Computed values

formula, space group, expt., method, remark, result
CaMn2O4, Pbcm, "ordered moment = 3.6 μB (orthorhombic, for Mn, 4.2 K)", revPBE, -, μ_spin(Mn) 3.05 μ_B
α-MnMoO₄, -, -, HSE06 hybrid DFT, -, calculated direct gap Eg^dir 3.81 eV
ZnSeO₃, Pbca, "ZnSeO3 (α): formation enthalpy = -636.8 kJ/mol (298 K, approximate, derived from dissolution enthalpy, acid solution calorimetry)", HSEsol, -, E_f -1.2 eV/atom
monoclinic Bi₃FeMo₂O₁₂, -, -, RPBE, -, optical permittivity ε_opt 5.67
Cs2ZnGe3S8, P21/c, -, DFT (PBE), -, calculated direct gap Eg^dir 2.14 eV
rock-salt NdN, -, "a = 5.14 Å (NaCl type, structure type probable)", optB88-vdW, -, a-axis length 5.157 Å
Ca₂AlTaO₆, P2₁/c, -, PBE+D3, -, optical permittivity ε_opt 4.30
Heusler Ru2HfSn, Fm-3m, -, rVV10, -, a-axis length 6.491 Å
hexagonal YMnO₃, P6₃cm, "optical gap = 1.35 eV (powder, absorption edge)", vdW-DF2, -, calculated E_gap 0.6 eV
Li₂TiGeO₅, P4/nmm, -, DFT (PBEsol), -, optical permittivity ε_opt 3.77
BaZnP2O7, P-1, -, DFT (PBE), -, ε(0) 10
tetragonal Fe2B, I4/mcm, "a = 5.109, c = 4.249 Å", r2SCANh, -, a-axis length 5.088 Å; lattice parameter c 4.289 Å
CdSc₂S₄, Fd3̄m, -, rev-vdW-DF2, -, E_f -1.7 eV/atom
LiBaB9O15, R-3c, -, HSE06 hybrid DFT, -, E_f -2.6 eV/atom
NiPS₃, C2/m, -, r2SCAN meta-GGA, -, E_f -0.4 eV/atom
FeGe(OH)₆, P1, -, optB88-vdW, -, net magnetic moment μ 0.3 μB/atom
Sr2CuO2Cl2, I4/mmm, -, DFT-LDA, -, net magnetic moment μ 0.0 μB/atom
cyanospinel K₂Zn(CN)₄, -, -, r2SCAN+D4, -, calculated direct gap Eg^dir 6.62 eV
Cs3Bi2I6Cl3, P-3m1, "a = 8.244, c = 10.034 Å (trigonal layered <111> halide perovskite, 300 K, synchrotron powder XRD refinement)", LAK, -, a-axis length 8.394 Å; lattice parameter c 10.174 Å
GdIn₃, Pm3̄m, -, "PET-OMat (a learned potential that was trained on PBE), at its own relaxed structure and not DFT's", -, atomic volume 26 Å3/atom
claudetite I (As₂O₃), -, volume = 15.41 Å³/atom (diffraction), revPBE, it relaxed far from the starting structure, atomic volume 26 Å3/atom
bismite (Bi₂O₃), -, band gap = 2.8 eV (approximate), HSEsol, -, calculated E_gap 3.4 eV
Ag₂Mo₂O₇, P1̄, -, r2SCAN0, -, optical permittivity ε_opt 4.28
perovskite YTiO₃, -, -, BLYP, "the same as without the splitting, since it is a metal in BLYP", highest vibrational frequency at Γ including longitudinal-transverse optical splitting 498 1/cm